Simulation summary

crystal	symmetry	case	method	remark	result	experiment
V2WRh	P4/mmm	-	rSCAN	doubtful	mean Fermi velocity 2.454 10⁵ m/s	-
AgCuF6	R-3	-1.2% biaxial strain in the (11-20) plane	DFT-PBEsol	-	magnetic moment 0.00 μB per atom	-
Mg2In2O5	R3m	-1.5% uniaxial strain along [0001]	r2SCAN+D3(BJ)	-	theoretical band gap 1.96 eV	-
In3BP4	Amm2	-	v2-sregTM	doubtful: the gap is so narrow that the bands may be inverted	hole mass (harmonic mean over directions) 0.116 m_e	-
Fe2AgAl3	P4/mmm	-	PBEsol+SOC	-	density of states within about 0.4 eV of the Fermi level 0.796 states/eV per atom; largest spin moment on one atom 0.408 μB; largest orbital moment on one atom, in size 0.023 μB	-
PtCu3	C2/m	-	DFT-PBEsol	-	theoretical band gap 0.00 eV	PtCu3 (disordered fcc (A1), Fm-3m): band gap = 0 eV (metallic, no gap)
Mo2CuRuNi2Ga2	C222	-	PET-OMat-S (machine-learned potential)	-	bulk modulus 188 GPa	-
ordered Ba0.5Sr1.5H3Br	Cm	-	optPBE-vdW	-	formation energy -1.13 eV per atom	-
rocksaline MgMoN2	-	+1.6% biaxial strain in the (11-20) plane	rMGGAC	-	theoretical band gap 0.86 eV	-
CaO2	C2/c	-	DFT-PBEsol	-	theoretical band gap 3.10 eV	-
Ta4AuC2S	P-6m2	-	DFT (LDA)	-	theoretical band gap 0.00 eV	-
2H-TaS2	-	+1.5% uniaxial strain along [1-100]	rVV10	-	volume 20.0 Å³ per atom	unstrained TaS2 (P63/mmc): volume = 19.18 Å³/atom (diffraction)
SrB2ZrS3O3	P1	-	DFT-PBEsol	-	static dielectric constant 12.8	-
Pd2In3	P-3m1	-	DFT-PBEsol	-	theoretical band gap 0.00 eV	-
Ba4As2HBr	R-3m	+3% biaxial strain in the (0001) plane, other dimensions held	SOGGA	-	mean electronic relative permittivity 6.518; long-wavelength refractive index (mean over directions) 2.553	-
SrPbSSe	R3m	-	DFT-PBEsol	-	static dielectric constant 26.0	-
Cd2Sn2As2BiSb	C2	at 1 GPa	HISS	-	theoretical smallest direct gap 0.295 eV	-
NaRb2TlF6	R-3	-2.25% biaxial strain in the (0001) plane, other dimensions held	DFT-r2SCAN	-	mean distance to the nearest neighbour 2.310 Å; shortest distance from Na to its first shell of neighbours 2.188 Å; longest distance from Na to its first shell of neighbours 2.188 Å	-
LaRuBN	P4/nmm	-	r2SCAN+rVV10	-	density of states within about 0.2 eV of the Fermi level 0.415 states/eV per atom	-
SrCaCl4	P4/mmm	-	DFT-PBEsol	-	volume 25.9 Å³ per atom	-
ordered In0.25Ga0.25Al0.5P0.75Sb0.25	Cm	-	PET-OMat-S (machine-learned potential)	-	shear modulus (Hill average) 35.78 GPa; Young's modulus (Hill average) 90.43 GPa; highest zone-centre vibration of the computed cell 417.2 cm⁻¹; energy of mixing from In2Al2P3Sb and Ga2Al2P3Sb in the Cm structure -5.935 meV/atom; Poisson's ratio (Hill average) 0.264; Vickers hardness (empirical estimate) 5.402 GPa	-
Al3PNSb	P3m1	-	PET-OMAD-S (machine-learned potential)	-	bulk modulus 73 GPa	-
zinc-blende SnC	-	-	DSH	-	theoretical band gap 1.35 eV	-
Cd4Hg2Se2TeS3	C2	-	optB88-vdW	doubtful: the gap is so narrow that the bands may be crossed or inverted	theoretical band gap 0.14 eV	-
ordered GaSbTe2.5Se0.5	Cm	-	PET-OMat-S+D3(BJ) (machine-learned potential)	-	formation energy -0.19 eV per atom	-
kesterite Cu2ZnGeS4	-	+1.5% biaxial strain in the (110) plane	DFT-HSE06	-	theoretical smallest direct gap 1.933 eV; energy relative to the unstrained cell 3.807 meV/atom; mean in-plane stress, positive in tension 2.119 GPa	unstrained Cu2ZnGeS4 (I-4): band gap = 2.25 eV (single crystal, spectroscopic ellipsometry at room temperature)
LiLuSTe	P3m1	-	DFT-HSE06	-	formation energy -1.72 eV per atom	-
Cr3Fe3Ir2N2	Fmmm	-	PBEsol+SOC	doubtful	theoretical band gap 0.00 eV	-
BeCd2ZnTe4	R3m	+3% biaxial strain in the (0001) plane	DFT-PBEsol	-	volume 30.6 Å³ per atom	-
V2Al	Cmcm	-	DFT-r2SCAN	-	longest distance from V to its first shell of neighbours 3.167 Å	-
LaAsTe	P4/nmm	-	AM05	-	volume 27.3 Å³ per atom	LaAsTe (Pnma): volume = 28.05 Å³/atom (153 K, diffraction)
MnHfF6	R-3	on the lattice of MnTiF6	DFT-r2SCAN	-	largest spin moment on one atom 4.421 μB	-